Simulation summary

Q: What does WC give for a (11-20)-oriented surface of Hg2La (space group P6/mmm) (12.5 Å slab)?
A: The N(E) within ~0.2 eV of E_F is 0.860 states/eV per atom.

Task: estimate the GGA-PBE result for the (11-20) surface of PdCoOSe (space group R3m) (9.5 Å film).
Answer: N(E) within ~0.2 eV of E_F 0.704 states/eV per atom

Task: estimate the PBE+D4 result for a (100)-oriented surface of AgKSb2S4 (space group C2) (17.1 Å slab).
Answer: electron affinity (EA) 3.73 eV

Task: estimate the GFN1-xTB (tight binding) result for AgCu3Br4 (space group P-43m).
Answer: bulk modulus 48 GPa

Q: What does GGA-PBE give for a (110)-oriented surface of NiMoSi (space group F-43m) (7.9 Å slab)?
A: The work function is 4.69 eV.

Q: What does GGA-PBE give for a V_S^{0} center (next to 1 Hf and 2 Zr) in a sheet of TaZrHfS6 (27 atoms per supercell) (remark: doubtful)?
A: The work function is 5.24 eV.

Task: estimate the PET-OMat-S (machine-learned potential) result for a H_i^{0} center in AlBAsSb (space group R3m) (28-atom simulation cell, with respect to the elemental phases).
Answer: formation enthalpy 0.72 eV

Task: estimate the PET-OMat-S (machine-learned potential) result for a (0001)-oriented surface of gray antimony (Sb) (18.4 Å slab).
Answer: surface formation energy 0.19 J/m²

Measurements on bulk MgTiO3 (geikielite, R-3) find a band gap of 3.7 eV.
Q: What does GGA-PBE give for a (0001)-oriented surface of ilmenite magnesium titanate (18.5 Å slab)?
A: The calculated band gap is 3.59 eV.

Q: What does PET-MAD-S 1.6 (machine-learned potential) give for Ca4PAsI2 (space group C2/m)?
A: The wavenumber of the lowest-lying optical phonon at the Brillouin zone centre (negative if imaginary) is 57.07 cm^-1.

Q: What does r²SCAN give for the (100) surface of Mo3Ag2 (space group C2/m) (6.8 Å film)?
A: The surface formation energy is 2.87 J/m².

When BiInS3 (Pnma) is measured, the band gap is 1.3 eV (film, 500 nm, optical absorption).
Q: What does HSE06@PBE give for the (010) surface of BiInS3 (space group P21/m) (7.7 Å film)?
A: The calculated minimum direct band gap is 2.623 eV.

Q: What does r2SCAN+D3(BJ) give for a Cl_S center (next to 1 Mo and 2 Ta) in MoWTa2S8 (space group Pmm2) (12.5% Cl doping)?
A: The N(E) within ~0.4 eV of E_F is 0.215 states/eV per atom.

Q: What does r²SCAN give for SnGaCu6 (space group P-6m2)?
A: The volume per atom is 13.1 A^3/atom.

Measurements on undoped SrTiO3 (perovskite, I4/mcm) find a band gap of 3.26 eV (single crystal, 3 K, optical absorption).
Q: What does WC give for a Ni_Ti center in antiferrodistortive strontium titanate (substituted fraction x = 1/8)?
A: The calculated largest spacing between adjacent energy levels near the Fermi level is 0.560 eV and the calculated HOMO-LUMO energy gap ΔE_HL is 0.266 eV.

Q: What does SCAN give for a sheet of Sb3AsN4 (remark: doubtful: it includes the strain energy of another functional's geometry)?
A: The mixing energy relative to isostructural AsN and SbN sheets is 7.359 meV per atom.

Task: estimate the PBE0@PBE result for a (100)-oriented surface of GaB2As3 (space group Imm2) (5.4 Å slab).
Answer: ionization potential (IP) 6.02 eV

In experiments on InVO4 (Cmcm), the volume is 13.53 Å³/atom (diffraction).
Task: estimate the PET-OMAD-S (machine-learned potential) result for indium vanadate (space group Cmcm).
Answer: volume per atom 13.6 A^3/atom

Q: What does HSE06@PBE give for rhombohedral AlBiO3?
A: The calculated minimum direct band gap is 4.391 eV.

Q: What does r²SCAN give for ZrGe2Si3N8 (space group R-3m) (remark: doubtful: it includes the strain energy of another functional's geometry)?
A: The formation energy is -0.67 eV/atom.

Q: What does LDA give for a V_Ti^{0} center in osbornite (titanium nitride) (32 atoms per supercell) (remark: doubtful: the k-mesh, or the interpolation on it, may be too coarse)?
A: The N(E) within ~0.4 eV of E_F is 0.407 states/eV per atom.

Task: estimate the PET-OMat-S (machine-learned potential) result for Mn4Sb3As (space group P-6m2).
Answer: formation energy -0.07 eV/atom

Task: estimate the LDA result for a (110)-oriented surface of rock salt strontium oxide (space group Fm-3m) (3.6 Å slab).
Answer: surface formation energy 1.09 J/m²

Q: What does PBE+D3(BJ) give for a sheet of BiSbSe2Te (space group C2/m) (1 layer)?
A: The cleavage energy E_cl is 0.41 J/m².